monoclinic VSnS$_{4}$ (C2/m), 2D form, thickness of 2 layers; HISS; net magnetization: 0.17 μB per atom
monoclinic Zn$_{2}$Cr$_{3}$O$_{8}$ (C2/m); PBEsol+SOC; net magnetization: 0.46 μB per atom
IrNi5 (C2/m), (110) surface, 12.8 Å film; HSE (remark: doubtful: the cells may be in different spin or electronic states, so their differences needn't come from the stated change); net magnetization: 0.97 μB per atom
L10 NiFe; r2SCAN+rVV10; net magnetization: 1.76 μB per atom [experiment: Fe0.5Ni0.5 (alloy, Fm-3m): saturation moment per atom = 1.65 μB (magnetisation)]